Simulation summary

crystal	space group	system	method	remark	result	experiment
Co₂NiSi₆	I4/mmm, #139	(100) slab, slab thickness = 5.6 Å	LDA	doubtful: it includes the strain energy of another functional's geometry	specific surface energy 1.97 J/m^2	-
Ge	P6₃/mmc, #194	(0001) slab, slab thickness = 17.4 Å	PBEsol	doubtful	specific surface energy 0.44 J/m^2	Ge (Fd-3m): surface energy 1.06 J/m² ({111} implied)
GaAlPSb	P3m1	-	PBEsol	-	cell parameter a 4.088 angstrom; unit-cell parameter c 6.776 angstrom; ρ_calc 4.224 g/cm³; mean nearest-neighbor separation 2.450 angstrom; shortest interatomic distance d_min 2.375 angstrom	-
Ge2BiSbTe5	Cm	-	PBEsol	-	cell parameter a 13.47 angstrom; unit-cell parameter b 6.036 angstrom; unit-cell parameter c 9.486 angstrom	-
Fe₂CoNi	P4/mmm, #123	(110) slab, slab thickness = 5.1 Å	vdW-DF-C09	-	net magnetic moment μ 1.85 Bohr magnetons per atom	-
chalcopyrite CdGeP₂	I-42d, #122	(110) slab, slab thickness = 6.1 Å	revPBE	-	valence band maximum below the vacuum level 5.19 eV	-
Hf₃Ru₂	P-3, #147	-	PBE	-	cell parameter a 6.951 angstrom; unit-cell parameter c 4.753 angstrom	-
Mg₂ZnCdTe₄	Pm, #6	-	r²SCAN	doubtful: it includes the strain energy of another functional's geometry	mixing energy relative to MgCdTe₂ and MgZnTe₂ in the R3m structure 2.306 meV per atom	-
Mg₂CdZnS₃O	Pm, #6	-	LDA	-	heat of formation -1.37 eV per atom	-
tetragonal Cu₂CdGeSe₄	-	substitutional arsenic on the selenium site, 25% As doping	r²SCAN	-	cell parameter a 5.720 angstrom; unit-cell parameter c 11.24 angstrom; average bond length at the dopant site (4 nearest neighbors) 2.426 angstrom; relative change in mean atomic volume -0.680 %	-
15R-SiC	R3m	N substituting for C (site 2 of 5), 1 in 20	PBE	-	energy of substitution 0.04 eV	-
HfZrS₃Se	P3m1, #156	-	PBE+D3(BJ)	-	cell parameter a 3.647 angstrom; unit-cell parameter c 11.62 angstrom	-
NbW₃S₈	Pmm2, #25	neutral tungsten vacancy defect (site 2 of 3), 24-atom supercell, referenced to the pure elements	MACE-MPA-0 (machine-learned potential)	doubtful: it includes the strain energy of another functional's geometry	E_form 4.39 eV	-
AgAl	I4₁/amd, #141	(001) slab, slab thickness = 10.5 Å	PBE	-	mean nearest-neighbor separation 2.858 angstrom; height difference between the highest and lowest nuclei in the film 8.402 angstrom; shortest interatomic distance d_min 2.857 angstrom	-
Hg₂Zn₃SeTe₄	Imm2, #44	-	LDA	-	heat of formation -0.28 eV per atom	-
B33 ZrNi	Cmcm, #63	-	PBE	-	cell parameter a 3.310 angstrom; unit-cell parameter b 9.988 angstrom; unit-cell parameter c 4.066 angstrom; ρ_calc 7.409 g/cm³; mean nearest-neighbor separation 2.652 angstrom; shortest interatomic distance d_min 2.625 angstrom	a = 3.262, b = 9.972, c = 4.103 Å (orthorhombic Cmcm, 300 K, powder XRD, on the paper's own axes)
Si3C	P-4m2	P substituting for Si (next to 2 C), 8.33% P	PBE+D4	-	D(E) averaged from about 0.4 eV below to about 0.4 eV above EF 0.144 states/eV per atom	-
Li₄Cd₂SnPd	P4/mmm, #123	-	LAK	doubtful: it includes the strain energy of another functional's geometry	mixing energy relative to Li₂CdPd and Li₂CdSn in the Fm-3m structure 21.09 meV per atom	-
CrMn₂O₆	-	substitutional vanadium on the chromium site in a sheet, 1-in-4 replacement	PBE	-	computed maximum gap around the Fermi energy 0.535 eV; computed highest occupied to lowest unoccupied eigenvalue gap 0.000 eV	-
Co₂PdNi	Pmmm, #47	-	EAM (force field)	-	mean atomic volume 12.2 A^3/atom	-
tetragonal WSi₂	I4/mmm, #139	substitutional aluminum on the silicon site, 1-in-18 replacement	PET-OMat-S (machine-learned potential)	-	energy of substitution 0.14 eV	-
spinel NiCo₂S₄	-	-	PBEsol	-	D(E) averaged from about 0.4 eV below to about 0.4 eV above EF 0.522 states/eV per atom	-
Cd₂SeSO₈	Pm, #6	neutral cadmium vacancy defect (site 2 of 2), 24-atom simulation cell	revPBE+D3(BJ)	-	total spin magnetic moment of the cell 1.999 μ_B; max. atomic spin moment ms 0.379 μ_B	-
anti-rutile Ti₂N	-	(100) slab, slab thickness = 4.9 Å	PBEsol	-	vacuum work function 3.40 eV	-